We ran LDA on NiRhAl₂ (R3m, #160) and found that its electronic DOS in a window of about ±0.2 eV centered on the Fermi energy is 0.584 states/eV per atom and its mean magnitude of the group velocity on the Fermi surface is 4.031 10⁵ m/s.

When Mn2SiSe4 (Cmmm) is calculated with AM05, the electronic DOS in a window of about ±0.2 eV centered on the Fermi energy is 0.204 states/eV per atom and the maximum atom-resolved spin moment is 4.112 Bohr magnetons.

When SrHgSn (P6₃mc, #186) is calculated with HSE06, the electronic DOS in a window of about ±0.2 eV centered on the Fermi energy is 0.085 states/eV per atom.

We ran HSE06 on LaPtAsF (P4/nmm, #129) and found that its electronic DOS in a window of about ±0.2 eV centered on the Fermi energy is 0.535 states/eV per atom.

When HfIrPtNi (Pmmm, #47) is calculated with rMS-RPBEl (remark: doubtful: the cells may be in different spin or electronic states, so their differences needn't come from the stated change), the electronic DOS in a window of about ±0.2 eV centered on the Fermi energy is 0.508 states/eV per atom and the mean magnitude of the group velocity on the Fermi surface is 3.542 10⁵ m/s.

We ran WC on LaIr3Zn2 (P6/mmm) and found that its electronic DOS in a window of about ±0.2 eV centered on the Fermi energy is 0.831 states/eV per atom.

When full-Heusler Co₂FeSi (biaxially strained by +2.25% in the (001) plane, cell otherwise fixed) is calculated with PBEsol, the electronic DOS in a window of about ±0.2 eV centered on the Fermi energy is 1.109 states/eV per atom, the mean magnitude of the group velocity on the Fermi surface is 2.223 10⁵ m/s, the spin polarisation of the electronic states near the Fermi level is -66.48 %, the maximum atom-resolved spin moment is 2.798 Bohr magnetons, the strain energy per atom is 15.90 meV/atom and the direction-averaged in-plane stress σip (positive for tension) is 10.03 GPa. In experiments on unstrained Co2FeSi (L2_1 full Heusler, Fm-3m), the ordered moment is 2.6 μB (for Fe, 300 K, XMCD at L2).

We ran WC on Ir2InPb (P4/mmm) and found that its electronic DOS in a window of about ±0.2 eV centered on the Fermi energy is 0.382 states/eV per atom and its mean magnitude of the group velocity on the Fermi surface is 6.849 10⁵ m/s.

We ran LDA on MgHfZrAg (P4mm, #99) and found that its electronic DOS in a window of about ±0.2 eV centered on the Fermi energy is 0.580 states/eV per atom and its mean magnitude of the group velocity on the Fermi surface is 3.904 10⁵ m/s.

We ran AM05 on WRh₂Ni (I4/mmm, #139) and found that its electronic DOS in a window of about ±0.2 eV centered on the Fermi energy is 0.921 states/eV per atom and its mean magnitude of the group velocity on the Fermi surface is 3.205 10⁵ m/s.

We ran optB88-vdW on SrPdP (P6₃/mmc, #194) and found that its electronic DOS in a window of about ±0.2 eV centered on the Fermi energy is 0.641 states/eV per atom.

When Sr₂MgZn (R3m, #160) is calculated with PBEsol, the electronic DOS in a window of about ±0.2 eV centered on the Fermi energy is 1.061 states/eV per atom, the mean magnitude of the group velocity on the Fermi surface is 3.531 10⁵ m/s, the arithmetic mean of the Voigt and Reuss shear moduli is 4.57 GPa, the modulus of elasticity (Hill average) is 12.59 GPa, the single-crystal elastic constant C11 is 28.92 GPa and the single-crystal elastic constant C12 is 20.88 GPa.

We ran LDA on TaAuNi2 (I4/mmm) and found that its electronic DOS in a window of about ±0.2 eV centered on the Fermi energy is 1.033 states/eV per atom and its mean magnitude of the group velocity on the Fermi surface is 1.899 10⁵ m/s.

When LaCu (P6₃/mmc, #194) is calculated with PBEsol, the electronic DOS in a window of about ±0.2 eV centered on the Fermi energy is 1.258 states/eV per atom, the mean magnitude of the group velocity on the Fermi surface is 3.021 10⁵ m/s, the directionally averaged bare plasma frequency is 4.184 eV, the Drude ħω_p (ab-plane component) is 3.910 eV, the bare c-axis plasma frequency ωp,c is 4.685 eV and the orientation-averaged ρλ product is 10.52 10⁻¹⁶ Ω m².

We ran r2SCAN on MgLa₂ (Cmcm, #63) (under biaxial strain of -0.5% in the (001) plane) and found that its electronic DOS in a window of about ±0.2 eV centered on the Fermi energy is 1.105 states/eV per atom, its strain energy per atom is 0.260 meV/atom and its direction-averaged in-plane stress σip (positive for tension) is -0.269 GPa.

When Mg₃Rh₂PdIn₃ (P6̄2m, #189) is calculated with mBEEF, the electronic DOS in a window of about ±0.2 eV centered on the Fermi energy is 0.415 states/eV per atom.

When Ti₄N₃O (Cmmm, #65) is calculated with AM05, the electronic DOS in a window of about ±0.2 eV centered on the Fermi energy is 0.387 states/eV per atom.

We ran r2SCAN on BaNiPF (P4/nmm) (-0.8% biaxial strain in the (001) plane) and found that its electronic DOS in a window of about ±0.2 eV centered on the Fermi energy is 0.384 states/eV per atom, its strain energy per atom is 0.603 meV/atom and its direction-averaged in-plane stress σip (positive for tension) is -0.823 GPa.

We ran HSE06 on Cu₃PtGa₄ (P4/mmm, #123) (remark: doubtful) and found that its electronic DOS in a window of about ±0.2 eV centered on the Fermi energy is 0.256 states/eV per atom.

We ran PBEsol on CaCoPH (R3̄m, #166) and found that its electronic DOS in a window of about ±0.2 eV centered on the Fermi energy is 0.724 states/eV per atom, its arithmetic mean of the Voigt and Reuss shear moduli is 30.44 GPa, its modulus of elasticity (Hill average) is 82.38 GPa, its single-crystal elastic constant C11 is 141.2 GPa, its single-crystal elastic constant C12 is 109.1 GPa and its single-crystal elastic constant C13 is 46.23 GPa.

When NiRu₃ (C2/m, #12) is calculated with HSE06, the electronic DOS in a window of about ±0.2 eV centered on the Fermi energy is 0.837 states/eV per atom, the mean magnitude of the group velocity on the Fermi surface is 5.124 10⁵ m/s, the arithmetic mean of the Voigt and Reuss shear moduli is 176.4 GPa, the modulus of elasticity (Hill average) is 446.4 GPa, the VRH Poisson's ratio is 0.265 and the longitudinal sound speed in the polycrystalline material is 6.821 km/s.

When AgSn2 (Fm-3m) is calculated with MS-B86bl (remark: doubtful), the electronic DOS in a window of about ±0.2 eV centered on the Fermi energy is 0.508 states/eV per atom and the mean magnitude of the group velocity on the Fermi surface is 10.64 10⁵ m/s.

We ran HSE06 on BaCuSn₃ (I4mm, #107) (under biaxial strain of +0.5% in the (100) plane) and found that its electronic DOS in a window of about ±0.2 eV centered on the Fermi energy is 0.222 states/eV per atom, its strain energy per atom is -2.133 meV/atom and its direction-averaged in-plane stress σip (positive for tension) is -0.705 GPa.

We ran WC on Rh2CuGe (Fm-3m) and found that its electronic DOS in a window of about ±0.2 eV centered on the Fermi energy is 0.395 states/eV per atom and its mean magnitude of the group velocity on the Fermi surface is 5.143 10⁵ m/s.

When Ca₂Mg₃Pd₂ (C2/m, #12) is calculated with vdW-DF-C09, the electronic DOS in a window of about ±0.2 eV centered on the Fermi energy is 0.493 states/eV per atom.

When WP (I4₁md, #109) is calculated with WC, the electronic DOS in a window of about ±0.2 eV centered on the Fermi energy is 0.541 states/eV per atom and the mean magnitude of the group velocity on the Fermi surface is 4.724 10⁵ m/s.

When Mg₂LaAg (F4̄3m, #216) is calculated with PBEsol, the electronic DOS in a window of about ±0.2 eV centered on the Fermi energy is 0.514 states/eV per atom, the mean magnitude of the group velocity on the Fermi surface is 3.487 10⁵ m/s, the arithmetic mean of the Voigt and Reuss shear moduli is 21.10 GPa, the modulus of elasticity (Hill average) is 55.61 GPa, the single-crystal elastic constant C11 is 70.81 GPa and the single-crystal elastic constant C12 is 40.82 GPa.

We ran PBEsol on GaB3As3Sb (Cm) and found that its electronic DOS in a window of about ±0.2 eV centered on the Fermi energy is 0.148 states/eV per atom, its arithmetic mean of the Voigt and Reuss shear moduli is 56.17 GPa, its modulus of elasticity (Hill average) is 141.9 GPa, its VRH Poisson's ratio is 0.263, its Vickers hardness (empirical model) is 8.482 GPa and its longitudinal sound speed in the polycrystalline material is 5.583 km/s.

We ran rVV10 on TiCu₃Al₄ (P4/mmm, #123) (fixed TiCu₃Zn₄ cell) and found that its electronic DOS in a window of about ±0.2 eV centered on the Fermi energy is 0.568 states/eV per atom.

We ran HSE06 on TaMoCN (Pmm2, #25) and found that its electronic DOS in a window of about ±0.2 eV centered on the Fermi energy is 0.059 states/eV per atom.

We ran r2SCAN+rVV10 on AlCo₂Ni (P4/mmm, #123) and found that its electronic DOS in a window of about ±0.2 eV centered on the Fermi energy is 0.651 states/eV per atom, its mean magnitude of the group velocity on the Fermi surface is 2.566 10⁵ m/s, its spin polarisation of the electronic states near the Fermi level is -63.34 % and its maximum atom-resolved spin moment is 1.675 Bohr magnetons.

When YSc₃Ag₄ (P4/mmm, #123) is calculated with HSE06, the electronic DOS in a window of about ±0.2 eV centered on the Fermi energy is 0.555 states/eV per atom.